Nb3VCr2Co2 in I4mm, No. 107 / r2SCAN (remark: doubtful: a missing or small moment may come from starting with too little spin, or none) / volume 13.8 A^3/atom
wurtzite-derived CdGeN2 / PBEsol / volume 13.0 A^3/atom
HfZr3Ti4Mn4Ru4 in P-43m, No. 215 / PBEsol / volume 14.8 A^3/atom
Al4GaP3As2 in Cm, No. 8 / r2SCAN / volume 21.4 A^3/atom
TiCoAgAl in P4mm, No. 99 / PBEsol / volume 14.0 A^3/atom
CdHg4SeS3Te in C222 / r2SCAN / volume 28.4 A^3/atom
BaMgS2 in Pmmn, No. 59 / HSE06 / volume 25.4 A^3/atom
Sb4ScBi3Se6Te6 in Pm / rev-vdW-DF2 / volume 30.3 A^3/atom
Rb4PtAs2 in R-3m, No. 166 / PET-OMat-S (machine-learned potential) / volume 41.3 A^3/atom
Ba2Y2Te3SeH2 in Fmmm, No. 69 / PBEsol / volume 29.0 A^3/atom
Ba2AsH in P4/nmm, No. 129 / PBEsol / volume 27.5 A^3/atom
Ti2Rh2ZnCu in C2/m, No. 12 / PBEsol / volume 14.3 A^3/atom
TiMoCo6 in Pmm2, No. 25 / EAM (force field) / volume 12.4 A^3/atom
Ca6SiGeO2 in Fm-3m, No. 225 / HSE06 / volume 21.0 A^3/atom
L12 Cu3Al in Pm-3m, No. 221 / PET-OMAD-S (machine-learned potential) / volume 12.0 A^3/atom
GaMg3 in Pm-3m, No. 221 / PBEsol / volume 20.0 A^3/atom
InGaAl2B2Sb6 in C2, No. 5 / PET-OMAD-S (machine-learned potential) / volume 25.7 A^3/atom
Fe5Mn2Ni5 in C2/m / PET-OMat-S (machine-learned potential) / volume 11.2 A^3/atom
TiCo in Cmcm, No. 63 / r2SCAN / volume 13.0 A^3/atom
SrCrMn2F8 in Cmmm / SevenNet-l3i5 (machine-learned potential) (remark: not the ground state) / volume 15.2 A^3/atom
AgIn2PSe2 in I-4m2, No. 119 / PBEsol / volume 26.7 A^3/atom
CsBrF6 in R-3m, No. 166 / PET-MAD-S 1.6 (machine-learned potential) / volume 18.4 A^3/atom; vs measured: CsBrF6 (R-3): volume 17.48 Å³/atom (diffraction)
V8Ga4B3C in R3m, No. 160 / SevenNet-l3i5 (machine-learned potential) / volume 12.3 A^3/atom
Nb4Ru4C3N in I4mm, No. 107 / r²SCAN+SOC / volume 12.2 A^3/atom
HfTiGe2O8 in Imm2, No. 44 / PBEsol / volume 10.5 A^3/atom
Zn6SiGe2O12 in P1 / r²SCAN+D3(BJ) / volume 12.9 A^3/atom
BeZnCuGaSe4 in I-4, No. 82 / r2SCAN / volume 20.8 A^3/atom
In2Se3S2 in Cm, No. 8 / SevenNet-l3i5+D3(BJ) (machine-learned potential) / volume 26.1 A^3/atom
ScLiHfSe4 in Imma, No. 74 / PET-MAD-S 1.6 (machine-learned potential) / volume 24.1 A^3/atom
ZrIrAs in P-6m2 / PET-MAD-S 1.6 (machine-learned potential) / volume 16.9 A^3/atom
TaCoGe in P-43m, No. 215 / r2SCAN / volume 16.0 A^3/atom
K2NaUCl6 in Fm-3m / PBEsol / volume 31.0 A^3/atom